crocoite (lead chromate) by r2SCAN+rVV10 => bulk modulus 44 GPa; vs experiment: bulk modulus 57 GPa (powder, 295 K, X-ray diffraction in a diamond cell)